Compound; Symmetry; Functional; Lattice thermal conductivity at 300 K by Slack's formula [W/(m K)]; experiment
tetragonal Ga2SnTe; #122; Slack's formula on r2SCAN's elastic constants; 4.6; -
orthorhombic lithium disilicate; #37; Slack's formula on r2SCAN's elastic constants; 8.8; -
orthorhombic Mg2GaAsN4; #31; Slack's formula on r2SCAN's elastic constants; 11.3; -
orthorhombic indium vanadate; #63; Slack's formula on r2SCAN's elastic constants; 5.3; -
monoclinic ordered Sc0.25Al0.75N; #8; Slack's formula on r2SCAN's elastic constants; 20.1; -
SrZnOTe; P63mc; Slack's formula on r2SCAN's elastic constants; 3.8; -
chalcopyrite AgGaSe2; I-42d; Slack's formula on r2SCAN+rVV10's elastic constants; 0.627; thermal conductivity = 1.2 W/(m K) (295 K)
orthorhombic Mg2ZnS3; #36; Slack's formula on r2SCAN's elastic constants; 2.16; -